Simulation summary

* SnS (space group Pnma), (010) surface, 10.0 Å film: PBE0@PBE calculated band gap 1.8 eV [observed: bulk SnS (Pnma): band gap = 1.01 eV (powder, diffuse reflectance spectroscopy)]
* MnPd2Sb2Ti (space group R3m), neutral antimony-site vacancy (site 2 of 2), pure-element reservoirs, 24-atom supercell: LDA defect formation energy 3.8 eV
* Nb3S4Se4Ta (space group P3m1): rev-vdW-DF2 (remark: doubtful) density of states within about 0.4 eV of the Fermi level 0.691 states/eV per atom
* Hf4S3SeTe4, neutral tellurium-site vacancy (site 2 of 2) in a sheet, 36-atom host supercell: PBEsol (remark: doubtful) work function 4.7 eV
* HfSnS4 (space group Imma): PET-OMAD-S (machine-learned potential) volume 23 Å³ per atom
* Rb3PtO2 (space group P42/mnm): PBE lattice constant a 6.501 Å, lattice constant c 7.508 Å, density 5.061 g/cm³, mean distance to the nearest neighbour 2.411 Å, shortest distance between two atoms 1.945 Å
* InPdSn (space group P3m1): PBE calculated band gap 0.0 eV
* BiSbSnTe4 (space group R3m), nanosheet, 2-layer-thick film: LDA ionization potential 5.1 eV
* V2AlC MAX phase (space group P63/mmc), (10-10) surface, 10.0 Å film: r2SCAN surface energy 3.3 J/m²
* Al8Co4Hf (space group C2/m), neutral cobalt-site vacancy, pure-element reservoirs, 26-atom supercell: SevenNet-0 (machine-learned potential) defect formation energy 1.5 eV
* PbSnF4 (space group C2221), In substituting for Sn, 1 in 4: HSE06 calculated gap between filled and empty levels 1.578 eV, largest spin moment on one atom 0.479 μB
* GeN4Si2 (space group Cc), neutral nitrogen-site vacancy (site 3 of 4), pure-element reservoirs, 28-atom supercell: PBEsol (remark: doubtful: it includes the strain energy of another functional's geometry) defect formation energy 4.4 eV
* C2NbSi (space group R3m), neutral silicon antisite on the carbon site (next to 3 Nb and 1 Si), pure-element reservoirs, 28-atom supercell: r2SCAN defect formation energy 2.5 eV
* ordered Sc0.5In0.5N (001) surface (space group I41/amd), 4.5 Å slab: MACE-MPA-0+D3(BJ) (machine-learned potential) surface energy 1.4 J/m²
* KLaO6Ru2 (space group Amm2), tantalum-for-ruthenium substitution, 1 in every 6 substituted: PBE (remark: doubtful: it includes the strain energy of another functional's geometry) substitution energy -6.2 eV
* ordered Ge0.5Si2.5N4 (space group I-4): HSE06+D3(BJ) calculated widest gap near the Fermi level 5.131 eV, calculated gap between filled and empty levels 5.131 eV